Computed values

WZ indium monophosphide was studied in PBE+D3(BJ), where its volume equals 26 Å³ per atom. Experiment gives InP (F-43m) a volume of 25.03 Å³/atom (diffraction).
Within GGA-PBE, MgCdTe2 (P-4m2) (-2.4% uniaxial strain along [001], other dimensions held) is found to have a lowest Γ-point phonon frequency excluding acoustic modes (imaginary reported as negative) of 41.74 cm⁻¹.
Sc2In2AlN5 (R3m) was studied in GGA-PBE, where its calculated energy band gap equals 1.0 eV.
Ti3VO8 (P-4m2) (+1.6% strain applied along the [001] axis) was studied in GGA-PBE (remark: doubtful), where its D(E) averaged from about 0.4 eV below to about 0.4 eV above EF equals 0.242 states/eV per atom and its electron spin polarization in an energy window around EF equals 89.07 %.
Cu4SSe (Amm2) was studied in GGA-PBE, where its mass density equals 5.692 g/cm^3, its average nearest-neighbour interatomic distance equals 2.266 Å, its cell length a equals 7.246 Å, its unit-cell parameter b equals 4.034 Å, its unit-cell edge length c equals 7.290 Å and its mean first-shell distance ⟨R⟩ for the Cu site equals 2.429 Å.
Within PET-OMAD-S (machine-learned potential), PtCuAl3 (P3m1) (biaxially strained by -1% in the (0001) plane) is found to have an E_strained − E_unstrained of 2.479 meV per atom and an average in-plane stress (tensile positive) of -2.629 GPa.
Within GGA-PBEsol, CsAgF3 (I4/mcm) (-3.6% biaxial strain in the (100) plane) is found to have a D(E) averaged from about 0.2 eV below to about 0.2 eV above EF of 0.199 states/eV per atom, an E_strained − E_unstrained of 14.02 meV per atom and an average in-plane stress (tensile positive) of -3.677 GPa.
HfRuTi2O8 (P422) was studied in GGA-PBE, where its mass density equals 6.920 g/cm^3, its average nearest-neighbour interatomic distance equals 1.965 Å, its cell length a equals 4.959 Å, its unit-cell edge length c equals 4.912 Å and its mean distance d_avg of the 8 nearest atoms from the Ru site equals 2.135 Å.
Hf2TaC3 (C2/m) (C2/m ordering, 50% unlike pairs) was studied in r2SCAN+rVV10 (remark: doubtful: it includes the strain energy of another functional's geometry), where its ΔHf equals -1.1 eV/atom.
KVOS (Pmm2) was studied in SevenNet-0 (machine-learned potential) (remark: doubtful: it relaxed to a cell whose proportions differ from the given one's by over 8%), where its bulk modulus B0 equals 40 GPa.
Ga4Te2SeS (P3m1) was studied in LDA (remark: without LO-TO splitting), where its maximum zone-center phonon frequency (no LO-TO splitting) equals 303 cm⁻¹.
Within r²SCAN, TaNbVN3 (P3m1) is found to have a D(E) averaged from about 0.2 eV below to about 0.2 eV above EF of 0.086 states/eV per atom.
Within SevenNet-l3i5 (machine-learned potential), Ni4GeSi (Pmc2_1) is found to have a ΔHf of -0.4 eV/atom.
Zr3Cu2Zn (Fd-3m) (pressure: 3 GPa) was studied in GGA-PBEsol, where its cell length a equals 11.65 Å, its mass density equals 7.839 g/cm^3, its average nearest-neighbour interatomic distance equals 2.658 Å, its shortest bond length from Zr to its first coordination sphere equals 2.816 Å, its longest center-to-vertex distance in the Zr coordination polyhedron equals 3.241 Å and its volume strain εV equals -2.212 %.
Within GGA-PBEsol, fluorite-type tin(IV) oxide (remark: doubtful) is found to have a ΔE (vs. P6222 phase) of -252.2 meV per atom.
Within GFN1-xTB (tight binding), CuPt-ordered Ga2PAs is found to have a volume of 23 Å³ per atom.